Computed values

## rhombohedral Ni₃Mo₈N₁₂ (space group R3̄)
r²SCAN+DMFT at 600 K with a fixed double counting results
minimum of the magnetic-ion character at the VBM and at the CBM (DMFT, 0 if gapless or if the gap is set by a wide band): 0.00 %

## orthorhombic YFe (space group Cmcm), double counting: fixed, bands: r2scan, kelvin: 600
r²SCAN+DMFT at 600 K with a fixed double counting results
minimum of the magnetic-ion character at the VBM and at the CBM (DMFT, 0 if gapless or if the gap is set by a wide band): 0.00 %

## tetragonal Co₁₀Ni₅Pt₄Ge (space group P4/mmm)
DFT (r2SCAN) results
K_0: 211 GPa

## cubic silica (SiO₂) (space group Ia3̄)
G0W0 with the Bethe-Salpeter equation (from r²SCAN) results
theoretical optical bandgap at the G0W0/BSE level: 8.80 eV
lowest G₀W₀-BSE excitation energy at Q = 0: 8.90 eV
theoretical exciton binding energy E_b accounted for in the optical band gap: 1.06 eV
lab value: SiO2 (phase not stated): band gap = 9.0 eV (300 K)

## triclinic SrScCoRuAg (space group P1)
DFT (r2SCAN) results
maximum on-site magnetic moment: 2.08 μ_B
abs(P(E_F)): 19 %

## HoIr3 (space group Pm-3m)
DFT (PBEsol) results
ΔH_f: -0.43 eV/atom

## tetragonal cobalt orthogermanate (Co₂GeO₄) (space group I4̄2d)
DFT (r2SCAN) results
theoretical band-gap energy: 1.29 eV
lab value: Co2GeO4 (Fd-3m): optical gap = 3.16 eV (at an unstated temperature, by diffuse reflectance spectroscopy)

## monoclinic Be₃CrMo₂N₆ (space group Cm)
DFT (r2SCAN) results
shear modulus G: 186 GPa
elastic modulus: 460 GPa

## triclinic Ag₂ZnSiS₄ (space group P1)
DFT (r2SCAN) results
theoretical smallest direct gap: 2.32 eV
lab value: Ag2ZnSiS4 (Pc): optical gap = 3.28 eV (at an unstated temperature, by diffuse reflectance spectroscopy)

## rhombohedral HgZnO₂(112̄0) slab (space group R3̄m)
DFT (r2SCAN) results
surface energy γ: 0.53 J/m²

## monoclinic Fe₅B₁₂N₁₂S₅ (space group C2/m), double counting: fixed, bands: r2scan, kelvin: 600
r²SCAN+DMFT at 600 K with a fixed double counting, paramagnetic results
PM-state E_gap (DMFT): 0.0 eV
largest dynamically screened local magnetic moment along a single axis in the paramagnetic phase (DMFT): 0.55 μ_B
maximum DMFT instantaneous local moment √⟨m_z²⟩: 1.95 μ_B

## monoclinic Ba₃V₂O₇ (space group P2₁/m)
DFT (r2SCAN) results
volume per atom: 14.7 Å³/atom

## TaF (space group P42/m)
DFT (r2SCAN) results
volume per atom: 16.6 Å³/atom

## hexagonal Co₃Rh (space group P6₃/mmc)
DFT (r2SCAN) results
maximum on-site magnetic moment: 2.03 μ_B
J_s: 1.61 T
abs(P(E_F)): 63 %
energy change from FM to the most stable non-FM ordering: 75 meV per magnetic atom

## Co2Ru5 (space group P-6)
DFT (r2SCAN) results
maximum on-site magnetic moment: 1.63 μ_B
J_s: 0.00 T
abs(P(E_F)): 0.00 %
energy change from FM to the most stable non-FM ordering: -23 meV per magnetic atom

## rhombohedral CaCd₇Al₄As₄S₈ (space group R3m)
r²SCAN+rVV10 results
shear modulus G: 20.4 GPa
elastic modulus: 55.3 GPa